| compound | space group | case | functional | remark | result | experimental value |
|---|---|---|---|---|---|---|
| HfZrSe10 | - | sheet, +0.5% biaxial strain in its plane | PET-MAD-S 1.6 (machine-learned potential) | - | E_strain 0.379 meV/atom; average in-plane stress (tensile positive) 0.311 N/m | - |
| AuCu2Sn | Amm2 | - | DFT-PBE | - | cell volume per atom 16.6 Å3/atom | - |
| stishovite (silicon(IV) oxide) | P42/mnm | +1.2% uniaxial strain parallel to [110] | DFT-r2SCAN | - | low-frequency dielectric constant 11.1 | unstrained SiO2 (phase not stated): static permittivity 3.9 |
| Fe4Co3Ni | Cmmm | -1.5% uniaxial strain parallel to [010] | DFT-PBE | - | total magnetic moment per atom 2.11 Bohr magnetons per atom | - |
| Sc2InGaSe6 | P-3m1 | - | DFT (LDA) | - | enthalpy of formation -0.89 eV atom⁻¹ | - |
| PtZnAl4 | I422 | - | DFT (LDA) | - | enthalpy of formation -0.40 eV atom⁻¹ | - |
| Zr2TiSiO8 | Cmmm | - | SevenNet-l3i5 (machine-learned potential) | - | frequency of the lowest Γ-point optical mode (negative values denote imaginary frequencies) -48.31 cm-1 | - |
| Al4AsSb3 | I-42m | (001) plane strained biaxially by +1.2% | PET-OMAD-S (machine-learned potential) | - | E_strain 2.034 meV/atom; half-trace of the in-plane stress tensor (compression negative) 0.964 GPa | - |
| ZrTaC2 | R-3m | +2% uniaxial strain along [0001] | DFT (LDA) | - | density of states within about 0.2 eV of the Fermi energy 0.288 states/eV per atom; ⟨vF⟩ 7.168 10⁵ m/s; E_strain 6.193 meV/atom; uniaxial stress σ (positive in tension) 8.778 GPa | - |
| Ge2Y2O5 | P-3m1 | - | DFT-PBE | doubtful: it includes the strain energy of another functional's geometry | enthalpy of formation -2.13 eV atom⁻¹ | - |
| PtGeAs | F-43m | - | DFT-PBE | - | elastic stiffness constant C44 20.93 GPa; VRH Poisson's ratio 0.402; polycrystalline longitudinal sound velocity 3.937 km/s; vt (polycrystal) 1.592 km/s; elastic-constant Debye temperature TD 200.3 K | - |
| Mn2SeSO8 | Amm2 | - | DFT-PBEsol | - | enthalpy of formation -1.23 eV atom⁻¹ | - |
| In2NAs | R3m | +1.6% biaxial strain in the (0001) plane | DFT-PBE | - | cell volume per atom 22.7 Å3/atom | - |
| GeBi2Te4 | R-3m | (0001) plane strained biaxially by -1% | DFT-PBE | - | calculated smallest valence-to-conduction band gap at the same k-point 0.607 eV | unstrained GeBi2Te4 (R-3m): band gap 0.18 eV |
| germanium(II) sulfide | R3m | (0001) plane strained biaxially by -1.5% | GW (G0W0 from PBE) | doubtful: the gap is so narrow that the bands may be crossed or inverted | calculated smallest valence-to-conduction band gap at the same k-point 0.329 eV | unstrained GeS (Pnma): smallest direct gap 1.6 eV (single crystal, room-temperature absorption) |
| Ga6PN5 | P31m | +0.5% biaxial strain in the (0001) plane | DFT-PBEsol | - | a-axis length 5.729 Å; unit cell dimension c 5.352 Å; crystallographic density Dx 5.668 g/cm³; average nearest-neighbor distance 1.986 Å; shortest P–neighbor distance in the first coordination shell 2.275 Å; maximum distance from P to its first-shell neighbors 2.298 Å | - |
| Ta3SiC4 | P-43m | +3% uniaxial strain parallel to [001] | DFT-r2SCAN | - | crystallographic density Dx 9.668 g/cm³; average nearest-neighbor distance 1.991 Å; shortest Ta–neighbor distance in the first coordination shell 2.094 Å; maximum distance from Ta to its first-shell neighbors 2.098 Å; mean transverse normal strain -1.056 % | - |
| sphalerite (zinc monosulfide) | - | +0.5% uniaxial strain parallel to [110] | Stillinger-Weber (force field) | - | E_strain 0.091 meV/atom; uniaxial stress σ (positive in tension) 0.294 GPa | - |
| Sn4Pb4C5Ge3 | P3m1 | - | rev-vdW-DF2 | - | crystallographic density Dx 7.521 g/cm³; average nearest-neighbor distance 2.434 Å; a-axis length 3.603 Å; unit cell dimension c 31.07 Å; average distance from the Pb site to its first coordination shell 2.268 Å | - |
| B1 lead monoselenide | - | - | rev-vdW-DF2 | - | relative energy vs. the Cmcm polymorph -44.65 meV/atom | - |
| SnSi4C5 | R3m | +3% biaxial strain in the (0001) plane | GFN1-xTB (tight binding) | - | effective mass of electrons 0.66 m_e | - |
| MgHgIn4S8 | F-43m | (110) plane strained biaxially by +4.5% | DFT-PBEsol | - | effective mass of electrons 0.07 m_e | - |
| GaAlNP | Pmm2 | - | DFT-r2SCAN | - | incompressibility 128 GPa | - |
| wurtzite carborundum | - | initialized in the wurtzite phase | GFN1-xTB (tight binding) | - | calculated smallest valence-to-conduction band gap at the same k-point 4.220 eV | SiC (3C, F-43m): smallest direct gap 6.0 eV (298 K) |
| FeIn2S4 | Fd-3m | - | DFT-PBE | - | density of states within about 0.4 eV of the Fermi energy 0.371 states/eV per atom; spin polarization near the Fermi level -98.44 %; largest atomic spin magnetic moment 3.334 Bohr magnetons | - |
| lanthanum yttrium sulfide | P3m1 | +1% uniaxial strain parallel to [11-20] | DFT-PBEsol | - | mean transverse normal strain -0.457 % | - |
| In3GaSbAs3 | Pmm2 | (001) plane strained biaxially by +2% | DFT-PBEsol | - | cell volume per atom 28.8 Å3/atom | - |
| TaNbO4 | P-421m | - | DFT-PBEsol | - | enthalpy of formation -2.67 eV atom⁻¹ | - |
| AuAg3Sn4 | Pmma | - | DFT-r2SCAN | - | cell volume per atom 23.1 Å3/atom | - |
| W4S5Se3 | Pm | Pm ordering, 25% unlike pairs | r²SCAN0 | - | calculated smallest valence-to-conduction band gap at the same k-point 2.674 eV | - |
| 3R-MoSSe | - | - | rev-vdW-DF2 | - | calculated smallest valence-to-conduction band gap at the same k-point 1.603 eV | - |
| WMo3S8 | Imm2 | - | GFN1-xTB (tight binding) | doubtful: it relaxed to a cell whose proportions differ from the given one's by over 8% | mh* (harmonic average over directions) 0.942 m_e; GH 27.92 GPa; isotropic Young's modulus in the Voigt–Reuss–Hill (VRH) scheme 71.80 GPa; VRH Poisson's ratio 0.286 | - |